## NiTiGe (Pnma, no. 62), -1% [010] uniaxial strain
PBEsol results
remark: without LO-TO splitting
maximum zone-center phonon frequency (no LO-TO splitting): 321 1/cm

## Sn2SiGe3 (Cm)
LDA results
remark: without LO-TO splitting
maximum zone-center phonon frequency (no LO-TO splitting): 380 1/cm

## IrCoGe2 (Pmn21, no. 31), -1% [010] uniaxial strain
PET-MAD-S 1.6 (machine-learned potential) results
remark: without LO-TO splitting
maximum zone-center phonon frequency (no LO-TO splitting): 290 1/cm

## ZnCd4SeTe4 (I-4m2, no. 119), under biaxial strain of -2.25% in the (001) plane
HSE06 results
remark: without LO-TO splitting
maximum zone-center phonon frequency (no LO-TO splitting): 191 1/cm

## AlGaS2Se (Cm, no. 8)
PET-OMAD-S (machine-learned potential) results
remark: without LO-TO splitting
maximum zone-center phonon frequency (no LO-TO splitting): 483 1/cm

## HfBa4Ge3O12 (P4/mmm, no. 123)
MACE-MPA-0 (machine-learned potential) results
remark: without LO-TO splitting
maximum zone-center phonon frequency (no LO-TO splitting): 714 1/cm

## Ag2BaSiSe4 (I-42m, no. 121), under biaxial strain of +1.5% in the (001) plane
HISS results
remark: without LO-TO splitting
maximum zone-center phonon frequency (no LO-TO splitting): 428 1/cm

## ZnCd7S8 (P3m1, no. 156)
r²SCAN results
remark: without LO-TO splitting
maximum zone-center phonon frequency (no LO-TO splitting): 323 1/cm

## Nb3TaCN (Cm, no. 8)
PET-OMat-S (machine-learned potential) results
remark: without LO-TO splitting
maximum zone-center phonon frequency (no LO-TO splitting): 631 1/cm

## Bi2ScSbS6 (P1, no. 1), +1.2% [001] uniaxial strain
PBEsol results
remark: without LO-TO splitting
maximum zone-center phonon frequency (no LO-TO splitting): 331 1/cm

## AlZn2SrGe (I4mm, no. 107)
PBEsol results
remark: without LO-TO splitting
maximum zone-center phonon frequency (no LO-TO splitting): 323 1/cm

## AlNiRuMo (F-43m, no. 216), lattice parameters set to TiRuNiAl values
HISS results
remark: doubtful; without LO-TO splitting
maximum zone-center phonon frequency (no LO-TO splitting): 340 1/cm

## AlTa4Ge (I422, no. 97)
HSE06 results
remark: without LO-TO splitting
maximum zone-center phonon frequency (no LO-TO splitting): 429 1/cm

## Mn (elemental manganese) (R-3m, no. 166), under biaxial strain of -1% in the (0001) plane
r²SCAN results
remark: without LO-TO splitting
maximum zone-center phonon frequency (no LO-TO splitting): 287 1/cm

## LaMn2AlGaC (P4mm)
PBEsol results
remark: without LO-TO splitting
maximum zone-center phonon frequency (no LO-TO splitting): 550 1/cm

## LaYO3 (P-3m1)
PBEsol results
remark: without LO-TO splitting
maximum zone-center phonon frequency (no LO-TO splitting): 544 1/cm

## Y6Zn2AlIn3 (I4mm)
PBEsol results
remark: without LO-TO splitting
maximum zone-center phonon frequency (no LO-TO splitting): 231 1/cm

## Ga2In2Ba (I4/mmm, no. 139), under biaxial strain of +3.6% in the (110) plane
PBEsol results
remark: without LO-TO splitting
maximum zone-center phonon frequency (no LO-TO splitting): 185 1/cm

## ScIn2AlN4 (R3m)
MACE-MPA-0 (machine-learned potential) results
remark: without LO-TO splitting
maximum zone-center phonon frequency (no LO-TO splitting): 633 1/cm

## SrSbBiO6 (P312), +1.5% uniaxial strain along [11-20]
r²SCAN results
remark: without LO-TO splitting
maximum zone-center phonon frequency (no LO-TO splitting): 640 1/cm

## Ni3S (Cmcm)
PBEsol results
remark: without LO-TO splitting
maximum zone-center phonon frequency (no LO-TO splitting): 444 1/cm

## Pb3CdS2Se2 (R-3m)
MACE-MPA-0 (machine-learned potential) results
remark: without LO-TO splitting
maximum zone-center phonon frequency (no LO-TO splitting): 239 1/cm

## NiSi (nickel monosilicide) (Immm, no. 71)
HISS results
remark: doubtful: it relaxed to a cell whose proportions differ from the given one's by over 8%; without LO-TO splitting
maximum zone-center phonon frequency (no LO-TO splitting): 507 1/cm
experiment: NiSi (Pnma): highest zone-centre phonon 398 cm⁻¹ (film, Raman scattering at room temperature)

## Ir7Fe (Fm-3m, no. 225)
HISS results
remark: not the ground state; without LO-TO splitting
maximum zone-center phonon frequency (no LO-TO splitting): 220 1/cm

## PdMoTa2 (P4/mmm, no. 123)
PBEsol results
remark: without LO-TO splitting
maximum zone-center phonon frequency (no LO-TO splitting): 239 1/cm

## IrCu7 (Fm-3m)
PBEsol results
remark: without LO-TO splitting
maximum zone-center phonon frequency (no LO-TO splitting): 271 1/cm

## Ir2Si (Fm-3m, no. 225)
PET-OMAD-S (machine-learned potential) results
remark: without LO-TO splitting
maximum zone-center phonon frequency (no LO-TO splitting): 383 1/cm

## BiTeF (P63mc, no. 186), under biaxial strain of -1% in the (0001) plane
PBEsol results
remark: without LO-TO splitting
maximum zone-center phonon frequency (no LO-TO splitting): 217 1/cm

## As4Se3 (R-3m)
MACE-MPA-0+D3(BJ) (machine-learned potential) results
remark: without LO-TO splitting
maximum zone-center phonon frequency (no LO-TO splitting): 248 1/cm

## Zn3CdSe3Te (P3m1, no. 156), +1.5% [11-20] uniaxial strain
PBEsol results
remark: without LO-TO splitting
maximum zone-center phonon frequency (no LO-TO splitting): 221 1/cm

## AgCaSeI (R-3m, no. 166)
LDA results
remark: without LO-TO splitting
maximum zone-center phonon frequency (no LO-TO splitting): 244 1/cm

## AlSc2Y2N5 (R3m, no. 160), +2% [1-100] uniaxial strain
r²SCAN results
remark: without LO-TO splitting
maximum zone-center phonon frequency (no LO-TO splitting): 661 1/cm